Calculated properties

- cubic Mg$_2$Sn: LDA density of states within about 0.2 eV of the Fermi level 0.072 states/eV per atom
- anatase (O$_2$Ti), at 4 GPa: PET-OMAD-S (machine-learned potential) volume 11 Å³/atom; vs measured: O2Ti (I41/amd) at ambient pressure: volume 11.17 Å³/atom (diffraction)
- GeSe$_2$ (space group P6$_2$22): LDA (remark: doubtful: the gap is so narrow that the bands may be crossed or inverted) calculated band gap 0.1 eV; vs measured: GeSe2 (amorphous): optical gap 2.18 eV (298 K, Tauc gap)
- Cs$_2$CuI$_6$In (space group Fm$\bar{3}$m): r2SCAN+SOC (remark: doubtful: it includes the strain energy of another functional's geometry) formation energy -1.1 eV/atom
- HfPtSe2Te2 (space group P2/m): r2SCAN lattice constant a 6.447 Å, lattice constant b 3.863 Å, lattice constant c 6.503 Å, density 8.067 g/cm³, mean distance to the nearest neighbour 2.642 Å, β of the conventional cell 90.57 °
- Bi$_2$GaY (space group P3m1): RPBE (remark: doubtful) density of states within about 0.2 eV of the Fermi level 0.068 states/eV per atom
- MgPbSeTe (space group P3m1), at 3 GPa: PBEsol change in volume -8.062 %
- CaCdF4 (space group P4/mmm), -1.6% biaxial strain in the (100) plane: PET-OMAD-S+D3(BJ) (machine-learned potential) lowest optical phonon at the zone centre (negative if imaginary) 133.8 cm⁻¹
- ordered Si$_{0.25}$Ge$_{0.75}$O$_2$ (space group Immm), -3% biaxial strain in the (001) plane: PBE longest distance from O to its first shell of neighbours 1.966 Å, strain normal to the (001) plane 0.921 %
- CoCuLi$_2$O$_4$ (space group I$\bar{4}$m2): r2SCAN net magnetic moment 0.3 μB/atom
- Cs$_3$Ni$_2$O$_4$ (space group F222): PBE+U volume 20 Å³/atom
- NbMoCo10 (space group R-3): SevenNet-0 (machine-learned potential) formation energy -0.1 eV/atom
- ordered Zr$_{0.125}$Ti$_{0.875}$Si (space group Amm2), -2.4% biaxial strain in the (100) plane, other dimensions held: PBEsol mean distance to the nearest neighbour 2.562 Å, shortest distance from Si to its first shell of neighbours 2.507 Å, longest distance from Si to its first shell of neighbours 3.007 Å
- InGa3O6 (space group Cm), +1.5% biaxial strain in the (010) plane: PBE volume 12 Å³/atom
- N$_3$Ta$_2$Zr (space group P$\bar{6}$): PBE density 11.29 g/cm³, mean distance to the nearest neighbour 2.106 Å, lattice constant a 5.318 Å, lattice constant c 2.972 Å, mean distance from the Zr site to its 6 nearest neighbours 2.263 Å
- Al5InWO12 (space group P1), -0.5% biaxial strain in the (001) plane: PBE longest distance from Al to its first shell of neighbours 2.152 Å, strain normal to the (001) plane 0.682 %
- MoN$_4$Nb$_2$Ti (space group P3m1): PET-MAD-S 1.6 (machine-learned potential) shear modulus (Hill average) 181.8 GPa, Young's modulus (Hill average) 439.5 GPa, elastic constant C11 456.9 GPa, elastic constant C12 129.3 GPa, elastic constant C13 138.0 GPa, elastic constant C33 550.2 GPa
- InGa2AlSb4 (space group Cm), +1% uniaxial strain along [100]: MACE-MPA-0 (machine-learned potential) energy relative to the unstrained cell 0.736 meV/atom, uniaxial stress, positive in tension 0.750 GPa
- alpha-quartz O$_2$Si, +3% uniaxial strain along [0001]: PBE lattice constant a 5.017 Å, lattice constant c 5.683 Å, density 2.416 g/cm³, mean distance to the nearest neighbour 1.626 Å, shortest distance from O to its first shell of neighbours 1.626 Å, longest distance from O to its first shell of neighbours 1.629 Å; vs measured: unstrained O2Si (α-quartz, P3121): a = 4.91, c = 5.4 Å; unstrained O2Si (β-quartz (low-temperature, trigonal), P3121): density 2.65 g/cm³ (298 K)
- ordered Si$_{0.5}$Ge$_{0.5}$ (space group P6$_3$/mmc), +2.4% uniaxial strain along [11-20], other dimensions held: PET-OMat-S (machine-learned potential) lowest optical phonon at the zone centre (negative if imaginary) 64.22 cm⁻¹
- S$_2$Sb$_2$Te (space group I4/mmm), at 1.5 GPa: PBE+D3(BJ) (remark: doubtful) density of states within about 0.2 eV of the Fermi level 0.119 states/eV per atom
- ordered Ta$_{0.5}$Nb$_{0.5}$N (space group P$\bar{6}$m2): vdW-DF-C09 volume 11 Å³/atom
- S$_2$Se$_2$TaW, 2D slab, -0.8% uniaxial strain in its plane, at right angles to a shortest lattice vector: r2SCAN (remark: doubtful) work function 5.7 eV
- TaVO5 (space group I4mm): r2SCAN (remark: doubtful: it includes the strain energy of another functional's geometry) formation energy -2.6 eV/atom
- TlGaSeTe (space group P3m1): r2SCAN+D3(BJ) (remark: doubtful: it includes the strain energy of another functional's geometry) formation energy -0.3 eV/atom
- CsPbClBr2 (space group P4/mmm): PBE lattice constant a 6.021 Å, lattice constant c 5.699 Å, density 4.303 g/cm³, mean distance to the nearest neighbour 3.173 Å, shortest distance from Pb to its first shell of neighbours 2.849 Å, longest distance from Pb to its first shell of neighbours 3.010 Å
- Zr2VN3 (space group P-3m1): PBE (remark: doubtful) calculated band gap 0.0 eV
- MgCuO2 (space group R-3m): PBEsol formation energy -1.5 eV/atom
- normal spinel In$_2$MgS$_4$: PBEsol static dielectric constant 12
- AlAuGa (space group F$\bar{4}$3m): PBEsol (remark: without LO-TO splitting) highest zone-center phonon frequency 232 cm-1
- Hf$_2$N$_7$Zr$_5$ (space group C2/m), C2/m order with 48% unlike pairs: PBEsol formation energy -2.0 eV/atom
- AuS$_2$Sb (space group R3m): PBEsol formation energy 0.0 eV/atom